Q: What does DFT-r2SCAN give for Ca2Pd2Bi in P4/mbm, No. 127?
A: The a is 7.846 Å, the c is 3.738 Å, the mass per unit volume is 7.245 g/cm^3, the average nearest-neighbour interatomic distance is 2.905 Å and the shortest interatomic distance is 2.796 Å.

Task: estimate the DFT-r2SCAN result for Y2Pd2In in P4/mbm, No. 127.
Answer: a 7.743 Å, c 3.666 Å, mass per unit volume 7.639 g/cm^3, average nearest-neighbour interatomic distance 2.861 Å and shortest interatomic distance 2.787 Å

Task: estimate the DFT-r2SCAN result for the Ge_P defect in ordered InP0.5Sb0.5 in P3m1, No. 156 (1-in-9 replacement).
Answer: a 4.379 Å, c 7.320 Å, ⟨d_NN⟩ (dopant site, 4-fold coordination) 2.624 Å and ΔV_atom/V_atom 0.292 %

Task: estimate the DFT-r2SCAN result for Ta2TiSiC4 in P3m1, No. 156.
Answer: a 3.289 Å and c 11.05 Å

As measured, Na4FeO3 (Cc) has a = 10.967, b = 5.82, c = 8.224 Å (diffraction, on the paper's own axes).
Task: estimate the DFT-PBEsol result for Na4FeO3 in Cc.
Answer: a 10.85 Å, b-axis length 5.748 Å and c 8.261 Å

Task: estimate the DFT-r2SCAN result for ordered In0.125Ga0.5Al0.375P in P-42m, No. 111.
Answer: a 5.519 Å and c 11.04 Å

Task: estimate the DFT-r2SCAN result for the Ge_Ga defect in TaNiGa in P31m, No. 157 (1-in-9 replacement).
Answer: a 6.305 Å, c 3.676 Å, ⟨d_NN⟩ (dopant site, 4-fold coordination) 2.392 Å and ΔV_atom/V_atom 0.033 %

Q: What does DFT-r2SCAN give for the As_Ge defect (site 2 of 2) in Ba4Ge2O in P21/m, No. 11 (25% As doping)?
A: The a is 7.918 Å, the b-axis length is 7.492 Å, the c is 8.463 Å, the average distance from the dopant site to its nearest neighbor is 2.742 Å and the ΔV_atom/V_atom is 0.031 %.

Task: estimate the DFT-r2SCAN result for F substituting for O (site 2 of 2) in a sheet of ScOI (1 in 8).
Answer: a 3.880 Å, b-axis length 7.263 Å, vertical distance between the top and bottom atoms 6.439 Å, ⟨d_NN⟩ (dopant site, 4-fold coordination) 2.237 Å and ΔA_atom/A_atom 0.834 %

Q: What does DFT-r2SCAN give for N substituting for O in Zr2O in P-3m1 (1 in 9)?
A: The a is 3.283 Å, the c is 5.183 Å, the ⟨d_NN⟩ (dopant site, 6-fold coordination) is 2.281 Å and the ΔV_atom/V_atom is 0.202 %.

Q: What does DFT-r2SCAN give for Sr substituting for Ba in BaTa4O6 in P4/mmm (1 in 4)?
A: The a is 4.179 Å, the c is 8.148 Å, the ⟨d_NN⟩ (dopant site, 12-fold coordination) is 2.866 Å and the ΔV_atom/V_atom is -0.578 %.

Task: estimate the DFT-r2SCAN result for the Li_Si defect in AlB2-type YSi2 (12.5% Li doping).
Answer: a 4.070 Å, c 3.990 Å, ⟨d_NN⟩ (dopant site, 3-fold coordination) 2.322 Å and ΔV_atom/V_atom -0.539 %

Q: What does DFT-r2SCAN give for the Sb_Si defect in Zr3GeSi in C2/m, No. 12 (1-in-6 replacement)?
A: The a is 10.18 Å, the b-axis length is 10.18 Å, the c is 3.754 Å, the ⟨d_NN⟩ (dopant site, 9-fold coordination) is 2.876 Å and the ΔV_atom/V_atom is 1.801 %.

Q: What does DFT-r2SCAN give for the B_N defect (next to 1 Mo and 5 W) in ZrW2MoN2 in P4mm, No. 99 (12.5% B doping)?
A: The a is 3.040 Å, the c is 8.451 Å, the ⟨d_NN⟩ (dopant site, 6-fold coordination) is 2.156 Å and the ΔV_atom/V_atom is 0.895 %.

Q: What does DFT-r2SCAN give for Cu4In in Imma, No. 74?
A: The a is 4.082 Å, the b-axis length is 5.272 Å, the c is 12.49 Å, the mass per unit volume is 9.120 g/cm^3, the average nearest-neighbour interatomic distance is 2.511 Å and the shortest interatomic distance is 2.435 Å.

Q: What does DFT-PBEsol give for the Er_W defect in tetragonal WO3 in P4/ncc, No. 130 (12.5% Er doping)?
A: The a is 5.357 Å, the c is 7.942 Å, the ⟨d_NN⟩ (dopant site, 5-fold coordination) is 2.076 Å and the ΔV_atom/V_atom is 5.110 %.